Task: estimate the r²SCAN result for AlAsO4 (P-1).
Answer: bulk modulus 124 GPa
In the lab, AlAsO4 (low-quartz type, P3121) shows a bulk modulus of 36 GPa (single crystal, single-crystal X-ray diffraction in diamond-anvil cell).

Task: estimate the r²SCAN result for Ca3NTe (Pm-3m).
Answer: net moment 0.0 μB per atom

Q: What does r2SCAN+rVV10 give for Ga3Te2Se (Cmcm)?
A: The volume is 28 Å³ per atom.

Q: What does r2SCAN+rVV10 give for zircon-type LuVO4 (I41/amd)?
A: The volume is 13 Å³ per atom.
Experimentally, it has a volume of 12.80 Å³/atom (298 K, diffraction).

Q: What does r²SCAN give for Be4TaN4 (P6_3/mmc)?
A: The volume is 8 Å³ per atom.

Task: estimate the r²SCAN result for ZrTe (P4/nmm).
Answer: net moment 0.0 μB per atom

Q: What does r²SCAN give for KPt2Sn (P6_3/mmc)?
A: The volume is 27 Å³ per atom.

Task: estimate the r²SCAN result for Zr2Co2In (P4/mbm).
Answer: shear modulus 61 GPa and Young's modulus 157 GPa

Task: estimate the r2SCAN+rVV10 result for Sc2HgB3 (P-3m1).
Answer: volume 13 Å³ per atom

Task: estimate the r²SCAN result for LuAlO3 (Ia-3).
Answer: energy of formation -3.6 eV per atom

Task: estimate the HSE06 result for Ti2GeO6 (I4_1/amd).
Answer: computed band gap 3.8 eV

Q: What does r2SCAN+rVV10 give for In2TeS4(101) (I4/m)?
A: The surface energy is 0.5 J/m².

Q: What does r2SCAN+rVV10 give for NiIrGe2(011) (P2_1/m) (NM calculation)?
A: The work function is 4.7 eV.

Task: estimate the r2SCAN+rVV10 result for CaSnS2(10-14) (R-3m).
Answer: surface energy 0.4 J/m²

Task: estimate the HSE06 result for GaGe2As (Pmn2_1).
Answer: computed least direct gap 0.96 eV and computed band gap with spin-orbit coupling 0.82 eV

Task: estimate the r²SCAN result for BaZn3S4 (P2).
Answer: volume 25 Å³ per atom